HSE06@PBE gives BaZnO2 (P3121) (+1.5% biaxial strain in the (0001) plane) a calculated band gap of 3.83 eV.
HSE06@PBE predicts that trigonal LN ((101̄0) in-plane biaxial strain of +0.8%) has a calculated band gap of 5.40 eV. When unstrained LiNbO3 (R3c) is measured, the band gap is 4.0 eV (approximate value).
GGA-PBEsol gives Al₃P₂As (P3m1, #156) ((0001) in-plane biaxial strain of -0.8%) a calculated band gap of 1.14 eV.
GGA-PBEsol gives lanthanum orthophosphate (I4₁/amd, #141) a calculated band gap of 5.03 eV. In the lab, LaPO4 (P21/c) shows an optical gap of 8.0 eV (host exciton creation energy near 10 K).